Simulation summary

tetragonal SnCuAg (I4/mmm), +2.4% strain along [110], no Poisson relaxation by PBE → density of states within about 0.2 eV of the Fermi level 0.329 states/eV per atom, energy relative to the unstrained cell 2.792 meV/atom, uniaxial stress, positive in tension 1.974 GPa
hexagonal ordered Ge$_{0.5}$Si$_{0.5}$O$_2$ (P6$_3$mc), under 10 GPa pressure by rigid-ion Morse (force field) → volume 17.6 Å³ per atom
HfMo2SnS8 (C2/m) by PET-OMAD-S (machine-learned potential) (remark: without LO-TO splitting) → top optical phonon 350 cm⁻¹
cubic SrS (Fm$\bar{3}$m), constrained to the SrSe lattice by PBE → static permittivity 16.6 [expt.: unstrained SrS (Fm-3m): static permittivity = 9.4]
CdTe, under uniaxial strain of +0.8% in the [001] direction by MACE-MPA-0 (machine-learned potential) → energy relative to the unstrained cell 0.137 meV/atom, uniaxial stress, positive in tension 0.153 GPa
tetragonal Co$_6$WTa (P4/mmm), under uniaxial strain of -3.6% in the [110] direction by PBEsol → net moment 0.00 μB per atom
FeBr2, sheet, on the lattice of FeCl2 by PBE → density of states within about 0.2 eV of the Fermi level 0.764 states/eV per atom, spin polarisation near the Fermi level -100 %, largest spin moment on one atom 3.372 μB
GaAs, biaxially strained by -0.75% in the (110) plane by PBE → volume 23.5 Å³ per atom [expt.: unstrained GaAs (F-43m): volume = 22.59 Å³/atom (diffraction)]